Computed values

crystal & symmetry & functional & remark & result & experiment \\
\hline
Sr$_{2}$SmSbO$_{6}$ & P2$_{1}$/c & HSE06 & 4f levels left out & theoretical E$_{g}$ 5.63 eV & - \\
tetragonal beta-Bi$_{2}$O$_{3}$ & - & r²SCAN & - & volume 17.4 Å³/atom & volume = 16.88 Å³/atom (diffraction) \\
YZr$_{3}$ON$_{3}$ & Pm$\bar{3}$m & r²SCAN & - & shear modulus of elasticity 134 GPa; modulus of elasticity 337 GPa & - \\
γ-GaSe & - & rev-vdW-DF2 & - & volumetric mass density 4.94 g cm⁻³; energy relative to the most stable decomposition products -68 meV/atom & GaSe (hexagonal, P63/mmc): density = 5.03 g/cm³ \\
AgPt$_{2}$O$_{6}$ & P4$_{2}$/mnm & r²SCAN & - & magnetization M 0.00 μB/atom & - \\
N$_{2}$O & Pnma & HSE06 & - & theoretical E$_{g}$ 7.55 eV & - \\
MnFe$_{6}$Co$_{4}$Al & Pmm2 & r²SCAN & - & volume 11.8 Å³/atom & - \\
W$_{2}$O$_{7}$ & I$\bar{4}$ & r²SCAN & without LO-TO splitting & highest Γ-point phonon frequency 1611 1/cm & - \\
Lu$_{2}$VO$_{4}$(AsO$_{4}$) & I$\bar{4}$m2 & r²SCAN+rVV10 & - & bulk modulus B$_{0}$ 156 GPa & - \\
Rb$_{4}$Hf$_{2}$B$_{7}$N$_{7}$F$_{12}$ & P1 & r²SCAN & - & theoretical E$_{g}$ 5.29 eV & - \\
Rb8PdI6 & Pm-3m & r²SCAN+rVV10 & - & ΔH$_{f}$ -1.30 eV atom⁻¹ & - \\
calcium titanate-type MgAl$_{2}$O$_{4}$ & - & HSE06 & - & static ε$_{r}$ 14.3 & MgAl2O4 (Fd-3m): static permittivity = 8.2 \\
Lu2BiO3Cl3 & P21/m & PBE0 & - & theoretical direct gap E$_{g}$^dir 6.31 eV; volumetric mass density 6.46 g cm⁻³ & - \\
BaFe7Sc15InS32 & Cm & r²SCAN & - & shear modulus of elasticity 31 GPa; modulus of elasticity 82 GPa & - \\
Na$_{5}$In$_{4}$I$_{9}$ & I4/mmm & r²SCAN+rVV10 & - & theoretical direct gap E$_{g}$^dir 2.10 eV & - \\
Ca15Eu(O2)16 & I4/mmm & PBE0 & - & theoretical E$_{g}$ 2.93 eV & - \\